First-principles data

A15 niobium-germanium by vdW-DF3-opt2 → longitudinal sound speed 5.54 km s⁻¹, transverse sound velocity v_t 2.68 km s⁻¹, Debye temperature θ_D 349 K; vs experimental value: longitudinal speed of sound 5.78 km/s (300 K), transverse speed of sound 2.9 km/s (300 K), Debye temperature 302 K (calorimetric, crystalline, low-temperature limit)
NaAlGe (space group P4/nmm) by DFT-PBEsol → longitudinal sound speed 4.61 km s⁻¹, transverse sound velocity v_t 2.62 km s⁻¹, Debye temperature θ_D 314 K
yttrium barium copper oxide (space group Pmmm, No. 47) by r2SCAN+D4 → longitudinal sound speed 5.82 km s⁻¹, transverse sound velocity v_t 3.21 km s⁻¹, Debye temperature θ_D 447 K; vs experimental value: longitudinal speed of sound 4.2 km/s (ceramic, 300 K), transverse speed of sound 2.6 km/s (ceramic, 300 K), Debye temperature 374 K (Y-123, calorimetric, approximate, sample with single transition, fit for T^2 = 0.16-36 K2, low-temperature specific heat)
rock-salt sodium bromide (space group Fm-3m, No. 225) by vdW-DF-cx → longitudinal sound speed 3.42 km s⁻¹, transverse sound velocity v_t 1.99 km s⁻¹, Debye temperature θ_D 217 K; vs experimental value: longitudinal speed of sound 3.33 km/s (rock salt, 300 K, Hill average of single-crystal elastic constants, ultrasonic pulse), transverse speed of sound 1.912 km/s (NaCl structure, polycrystal, derived from elastic constants and density, VRH average), Debye temperature 225 K (from elastic constants at 4.2 K)
rock-salt ZrC (space group Fm-3m) by LAK → longitudinal sound speed 8.38 km s⁻¹, transverse sound velocity v_t 5.15 km s⁻¹, Debye temperature θ_D 713 K; vs experimental value: longitudinal speed of sound 8.24 km/s (298 K), Debye temperature 649 K (NaCl type, calorimetric)
hafnium indium carbide MAX phase (space group P63/mmc, No. 194) by DFT (r2SCAN) → longitudinal sound speed 4.90 km s⁻¹, transverse sound velocity v_t 2.98 km s⁻¹, Debye temperature θ_D 376 K; vs experimental value: Debye temperature 330 K (211 MAX phase, calorimetric)
bcc Fe (space group Im-3m) by r2SCAN+rVV10 → longitudinal sound speed 5.88 km s⁻¹, transverse sound velocity v_t 2.95 km s⁻¹, Debye temperature θ_D 428 K; vs experimental value: longitudinal speed of sound 5.85 km/s (293 K, isotropic solid), transverse speed of sound 3.29 km/s (298 K, isotropic medium value), Debye temperature 470 K (α)
KAl3(SO4)2(OH)6 (space group R-3m, No. 166) by BLYP → longitudinal sound speed 6.13 km s⁻¹, transverse sound velocity v_t 3.86 km s⁻¹, Debye temperature θ_D 563 K
CaFe4Sb12 skutterudite by r2SCAN+rVV10 → longitudinal sound speed 4.54 km s⁻¹, transverse sound velocity v_t 2.75 km s⁻¹, Debye temperature θ_D 318 K
kagome Fe3Sn2 by revPBE+D3 → longitudinal sound speed 4.84 km s⁻¹, transverse sound velocity v_t 2.77 km s⁻¹, Debye temperature θ_D 366 K
rock-salt potassium bromide (space group Fm-3m, No. 225) by r2SCAN+D3 → longitudinal sound speed 3.24 km s⁻¹, transverse sound velocity v_t 1.80 km s⁻¹, Debye temperature θ_D 174 K; vs experimental value: longitudinal speed of sound 3.051 km/s (rock salt, single crystal, 300 K, Hill average of single-crystal constants, ultrasonic pulse), transverse speed of sound 1.695 km/s (isotropic speed), Debye temperature 177 K (representative value)
alpha-alumina (space group R-3c, No. 167) by vdW-DF-cx → longitudinal sound speed 10.7 km s⁻¹, transverse sound velocity v_t 6.27 km s⁻¹, Debye temperature θ_D 1008 K; vs experimental value: longitudinal speed of sound 10.7 km/s (ceramic, elastic shock wave velocity, density 3.92 g/cm3), transverse speed of sound 6200 m/s (ceramic, 293 K, 99.8% Al2O3, 0.2% MgO, 96% dense), Debye temperature 1045 K (α, calorimetric, from low-temperature specific heat)
CsCl-type cesium bromide (space group Pm-3m, No. 221) by optB88-vdW → longitudinal sound speed 2.63 km s⁻¹, transverse sound velocity v_t 1.52 km s⁻¹, Debye temperature θ_D 148 K; vs experimental value: longitudinal speed of sound 2.491 km/s (CsCl type, single crystal, 286 K, Hill average of single-crystal constants, ultrasonic pulse), transverse speed of sound 1.413 km/s (CsCl type, single crystal, 286 K, Hill average of single-crystal constants, ultrasonic pulse), Debye temperature 123 K (CsCl structure, 298 K, from Debye-Waller factors, X-ray/neutron diffraction or Mossbauer)
blue bronze K3Mo10O30 by r2SCAN+rVV10 → longitudinal sound speed 5.08 km s⁻¹, transverse sound velocity v_t 3.03 km s⁻¹, Debye temperature θ_D 385 K; vs experimental value: K0.30MoO3 (alloy, C2/m): Debye temperature 320 K (calorimetric, low-temperature specific heat)
Ti2AlC MAX phase (space group P63/mmc) by revPBE → longitudinal sound speed 8.44 km s⁻¹, transverse sound velocity v_t 5.30 km s⁻¹, Debye temperature θ_D 718 K; vs experimental value: longitudinal speed of sound 8500 m/s, or 8.5 km/s (211 MAX phase), transverse speed of sound 5.423 km/s (polycrystal, resonant ultrasound spectroscopy), Debye temperature 619 K (polycrystal, calorimetric, low-temperature heat capacity)
W (space group Im-3m) by PBE+D3 → longitudinal sound speed 5.26 km s⁻¹, transverse sound velocity v_t 2.89 km s⁻¹, Debye temperature θ_D 382 K; vs experimental value: longitudinal speed of sound 5.18 km/s (ultrasonic), transverse speed of sound 2.89 km/s (ultrasonic), Debye temperature 383 K (calorimetric, low-temperature limit)